Task: estimate the DFT-r2SCAN result for Mo1 S4 W1 (P-6m2, #187) (+1% axial strain in the [11-20] direction).
Answer: calculated band gap 0.9 eV
Experiment gives unstrained Mo1 S4 W1 (alloy, P63/mmc) a band gap of 1.4 eV (photoluminescence at ambient conditions).

Task: estimate the HSE06@PBE result for O2 Sn1 Zn1 (P4mm, #99).
Answer: calculated band gap 2.2 eV

Task: estimate the PBE+D3 result for Se2 Sn1 (P6_3/mmc, #194).
Answer: calculated band gap 0.0 eV
Experimentally, Se2 Sn1 (P-3m1) has a band gap of 1.03 eV (n-type).

Q: What does PBE0 give for S1 Se1 Sn1 (Cm, #8)?
A: The calculated band gap is 2.1 eV.
Measurements on S1 Se1 Sn1 (alloy, P-3m1) find a band gap of 1.59 eV (nanostructure, diffuse reflectance).

Task: estimate the r2SCANh result for Cr1 Ge1 Te3 (R-3, #148).
Answer: calculated band gap 0.8 eV
In experiments on it, the band gap is 0.6 eV (indirect, approximate).

Q: What does GW (G0W0@PBE) give for Ge1 O4 Si1 (Cmmm, #65)?
A: The calculated band gap is 5.4 eV.

Task: estimate the DFT (LDA) result for As1 Ba1 Cd1 F1 (P4/nmm, #129).
Answer: calculated band gap 0.8 eV

Task: estimate the mBJ result for Bi1 Ga2 La1 O6 (P4/mmm, #123).
Answer: calculated band gap 3.3 eV

Q: What does revPBE give for Ga2 O5 Zn2 (P6_3/mmc, #194)?
A: The calculated band gap is 1.2 eV.

Task: estimate the HSE06@PBE result for Al1 Ga2 N4 Y1 (P-42m, #111).
Answer: calculated band gap 2.7 eV

Q: What does PW91 give for Nd2AgGa (P4/mmm) (at 6 GPa)?
A: The calculated band gap is 0.0 eV.

Q: What does DFT-PBEsol give for Bi6 Na1 Y1 (P4/mmm, #123) (+0.75% axial strain in the [001] direction)?
A: The calculated band gap is 0.0 eV.

Q: What does optB88-vdW give for O4 Ti1 V1 (Cmmm, #65)?
A: The calculated band gap is 0.0 eV.

Q: What does DFT-r2SCAN give for Cd2 Hg2 Se1 Te3 (R3m, #160) (under biaxial strain of +1.5% in the (0001) plane, other dimensions fixed)?
A: The calculated band gap is 0.0 eV.

Task: estimate the GW (G0W0@PBE) result for Al1 B2 Ga1 N4 (Cm, #8).
Answer: calculated band gap 5.5 eV

Task: estimate the GW (G0W0@PBE) result for NaCl-type NaBr.
Answer: calculated band gap 6.8 eV
Measurements on it find a band gap of 7.1 eV.

Task: estimate the WC result for moissanite-6H (SiC).
Answer: calculated band gap 1.9 eV
Experiment gives it a band gap of 3.03 eV (6H, 0 K, indirect).

Q: What does DFT-PBEsol give for Li1 Mg2 Mn3 O8 (R3m, #160) (biaxial ε∥ = -1.2%, (0001) plane)?
A: The calculated band gap is 0.0 eV.

Q: What does r2SCAN0 give for layered hexagonal AlN (P63/mmc symmetry prior to optimization)?
A: The calculated band gap is 5.8 eV.
In the lab, AlN (wurtzite, P63mc) shows a band gap of 6.02 eV (298 K).

Q: What does DFT-HSE06 give for wolframite-type ScTaO4 (P2/c, #13) (biaxial ε∥ = -4.5%, (001) plane)?
A: The calculated band gap is 5.7 eV.

Q: What does DFT-PBE give for fluorite MgF2 (Fm-3m) (-1% uniaxial strain along [110])?
A: The calculated band gap is 6.2 eV.
In the lab, unstrained MgF2 (P42/mnm) shows an optical gap of 11.8 eV (single crystal, approximate one-photon absorption edge).

Q: What does DFT-PBEsol give for Fe1 Ga4 Mn1 O8 (F-43m, #216) (remark: not the ground state)?
A: The calculated band gap is 0.0 eV.

Q: What does HSE06@PBE give for GeSi2N4 (P21/m)?
A: The calculated band gap is 5.2 eV.

Task: estimate the DFT-PBE result for hexagonal GaP.
Answer: calculated band gap 1.3 eV
In experiments on GaP (P63mc), the band gap is 2.19 eV (nanostructure, film, 10 K, photoluminescence excitation).